- monoclinic PbSn2ZnS4 in Cm, no. 8, ε_biax = -1.5% in the (100) plane: r²SCAN ε_s 22.5
- orthorhombic C2N2 (cyanogen) in Pbca, no. 61, P = 1 GPa: r2SCAN+D3(BJ) average volume per atom 14.8 Å³/atom
- monoclinic P (phosphorus) in P2/m, no. 10: HSE06+D3(BJ) lowest Γ-point phonon frequency excluding acoustic modes (imaginary reported as negative) 147.7 cm^-1
- rhombohedral HgZn3S3Te in R3m, no. 160, +0.8% strain applied along the [1-100] axis: PET-MAD-S 1.6+D3(BJ) (machine-learned potential) (remark: without LO-TO splitting) highest phonon wavenumber at q = 0 (without LO–TO splitting) 327 cm^-1
- rhombohedral TaNbCo3Cu in R3m, no. 160: r²SCAN average volume per atom 12.6 Å³/atom
- Al2B6N5P3 in P3m1, -3% biaxial strain in the (0001) plane: GGA-PBEsol average volume per atom 8.8 Å³/atom
- tetragonal AuNi2Zn in I-4m2, no. 119: GGA-PBEsol average volume per atom 12.6 Å³/atom
- L12 Pd3Cu: vdW-DF2 (remark: without LO-TO splitting) highest phonon wavenumber at q = 0 (without LO–TO splitting) 189 cm^-1
- ZnYSn2 in P4/mmm: LDA average volume per atom 21.7 Å³/atom
- RbAg3Se2 in P-3m1: GGA-PBEsol (remark: without LO-TO splitting) highest phonon wavenumber at q = 0 (without LO–TO splitting) 271 cm^-1
- orthorhombic Si2Ge3 in Imma, no. 74: HSE calculated E_g (direct) 0.990 eV
- 4Hb-tantalum disulfide, ε_biax = +1% in the (0001) plane: r2SCAN+D3(BJ) (remark: without LO-TO splitting) highest phonon wavenumber at q = 0 (without LO–TO splitting) 397 cm^-1; vs measured: unstrained TaS2 (2H, P63/mmc): highest zone-centre phonon = 400 cm⁻¹ (Raman spectroscopy)